Simulation summary

Formula & Symmetry & System & Method & Remark & Atomic volume [Å³ per atom] & expt. \\
\hline
MnCaO3 & P6_3/mmc, No. 194 & - & CHGNet 0.3.0 (machine-learned potential) & not the ground state & 11.6 & - \\
Ti2Na2Sb2O & I4/mmm, No. 139 & +1.2% biaxial strain in the (110) plane & PBE & - & 21.0 & unstrained Ti2Na2Sb2O (I4/mmm): volume 20.40 Å³/atom (diffraction) \\
LaLiSb2 & P4/nmm, No. 129 & -2.25% biaxial strain in the (001) plane & PET-MAD-S 1.6 (machine-learned potential) & - & 26.2 & - \\
γ′-Co3Ta & - & +0.75% biaxial strain in the (110) plane & optB88-vdW & - & 12.1 & unstrained Co3Ta (Pm-3m): volume 12.36 Å³/atom (diffraction) \\
RePtS4 & P2/m, No. 10 & at 2 GPa & rev-vdW-DF2 & - & 17.4 & - \\
SnCs2I6 double perovskite & - & +2% uniaxial strain along [001] & PET-OMAD-S (machine-learned potential) & - & 43.0 & unstrained SnCs2I6 (Fm-3m): volume 43.67 Å³/atom (293 K, diffraction) \\
C15 Pd2Ca & Fd-3m, No. 227 & - & PBE & - & 19.4 & - \\
CTi2O6 & C222, No. 21 & - & SevenNet-0 (machine-learned potential) & - & 15.4 & - \\
SnGeSi & C2/m, No. 12 & +1% biaxial strain in the (001) plane & SevenNet-l3i5 (machine-learned potential) & - & 26.0 & - \\
AlGaIn2P4 & R3m, No. 160 & at 1 GPa & CHGNet 0.3.0 (machine-learned potential) & - & 22.8 & - \\
Hf2Ba3Te7 & I4/mmm, No. 139 & - & r²SCAN+D3(BJ)-ATM & - & 36.8 & - \\
B4Ge & R-3m & - & revPBE & - & 9.9 & - \\